First-principles data

Formula	Space group	Case	Functional	Remark	Average volume per atom [A^3/atom]	observed
ZrN	P-62m	-	LDA	-	12.7	ZrN (Fm-3m): volume 11.99 Å³/atom (diffraction)
Au2CuSbS4	I-42m	-	PET-OMAD-S (machine-learned potential)	-	21.6	-
ZnPb$_2$SSe$_2$	P3m1, trigonal	-	r2SCAN	-	31.1	-
TiCr5	C2/m	-1.6% biaxial strain in the (010) plane	MACE-MPA-0 (machine-learned potential)	-	12.2	-
TaWS3Te	P3m1	+2% uniaxial strain along [1-100]	r²SCAN+D3(BJ)	-	20.5	-
Al$_2$MgO$_4$ spinel	Fd$\bar{3}$m, cubic	+1.2% strain applied along the [111] axis	PBEsol	-	9.6	unstrained Al2MgO4 (Fd-3m): volume 9.87 Å³/atom (diffraction)
InGa3PSb3	P3m1	+2% uniaxial strain along [0001]	r2SCAN	-	28.5	-
Ruddlesden-Popper Ba2SnO4	I4/mmm	+1% uniaxial strain along [110]	PBEsol	-	16.3	unstrained Ba2SnO4 (I4/mmm): volume 16.17 Å³/atom (diffraction)
In2Ge2O7	Fd-3m	-	HSE06	-	10.4	In2Ge2O7 (C2/m): volume 12.73 Å³/atom (300 K, diffraction)
Fr$_2$MoCuI$_6$ (francium molybdenum copper iodide)	Fm$\bar{3}$m, cubic	-	HSE06	not the ground state	38.8	-
ordered AlP$_{0.5}$Sb$_{0.5}$	P3m1, trigonal	biaxially strained by +2% in the (0001) plane	HSE06	-	25.4	-
Cs3AuCl2	I4/mmm	-	PBEsol+D3	-	39.4	-
Sr2CaPbTe4	P2/m	+1.5% uniaxial strain along [001]	MACE-MPA-0 (machine-learned potential)	-	36.3	-
YNbO$_4$ (yttrium niobium oxide)	I4$_1$/amd, tetragonal	-	HSE06	-	14.5	YNbO4 (C2/c): volume 12.36 Å³/atom (diffraction)
PbSe$_2$ (lead selenide)	Pa$\bar{3}$, cubic	biaxially strained by +1.2% in the (111) plane	PBEsol	-	30.5	-
BaPt3Cu2	P6/mmm	-	PBEsol	-	17.6	-
CaO$_2$ (calcium oxide)	C2/c, monoclinic	-	r2SCAN	-	12.3	-
Hf2PtSi2	Immm	-	PBEsol	-	16.2	-
CaInSnH (calcium indium tin hydride)	P3m1, trigonal	-	HSE06	-	23.1	-
ordered Mg$_{0.5}$Cd$_{0.5}$Te	P$\bar{4}$m2, tetragonal	biaxially strained by +1.5% in the (001) plane	PBEsol	-	34.1	-
kotulskite (PdTe)	-	biaxially strained by +0.5% in the (0001) plane	PET-OMat-S (machine-learned potential)	-	22.2	unstrained PdTe (P63/mmc): volume 21.17 Å³/atom (diffraction)
Cs-K-In-Pb compound CsKIn$_2$Pb$_2$	P4mm, tetragonal	-	r²SCAN+rVV10	-	36.9	-
ordered Mg$_{0.4}$Zn$_{0.6}$Te	Imm2, orthorhombic	-	r²SCAN+rVV10	-	30.1	-
I2Br	C2	-	vdW-DF-C09	-	36.5	-